DFT results

DFT (PBEsol) predicts that the (11-20) surface of Co2NiSi6 [P-3m1] (5.6 Å film) has a vacuum work function of 4.90 eV. HSE06@PBE gives Bi2Sb6Se5STe6 [Pm] a calculated band-gap energy of 0.66 eV. DFT (PBEsol) predicts that AlNb2 intermetallic [P63/mmc] has a formation enthalpy of -0.18 eV per atom. HSE06 hybrid DFT predicts that the (100) face of gallium aluminum arsenide GaAl4As5 [I-4] (13.5 Å film) has an EA of 4.20 eV. DFT (PBE) predicts that CuAl7 intermetallic [Cmmm] has an electronic density of states near the Fermi level (within about 0.4 eV) of 0.374 states/eV per atom. MACE-MPA-0 (machine-learned potential) gives the lanthanum aluminum gallium oxide La2AlGaO6 [R-3] a LaGaO3–LaAlO3 mixing energy (R-3c endmembers as reference) of 3.048 meV/atom. LDA (VWN) predicts that a (001)-oriented film of titanium monosilicide (about 10 Å thick) has an electronic density of states near the Fermi level (within about 0.2 eV) of 0.831 states/eV per atom. DFT (PBEsol) gives Si5C7 [Cm] a formation enthalpy of 0.40 eV per atom. PET-OMat-S+D3(BJ) (machine-learned potential) gives the gallium aluminum phosphide Ga3Al2P5 [R3m] an average volume per atom of 20.2 Å³/atom. PET-OMat-S (machine-learned potential) predicts that I incorporated on the S sublattice (4-fold site) in nonacobalt octasulfide [I4/mmm] (1 in 16) has a substitution energy of 2.12 eV. r2SCAN meta-GGA gives MgZnO2 [Pmma] (under +2% of biaxial strain in the (100) plane ({0001} on the underlying hexagonal axes)) a calculated largest eigenvalue gap in the neighborhood of the Fermi level of 1.911 eV and a calculated energy gap between occupied and unoccupied states of 1.911 eV. Experimentally, MgZnO2 (alloy, P63mc) has a band gap of 4.5 eV (film). revPBE predicts that a (001)-oriented GeSiO4 surface [P-421m] (5.6 Å film) has a calculated band-gap energy of 2.83 eV.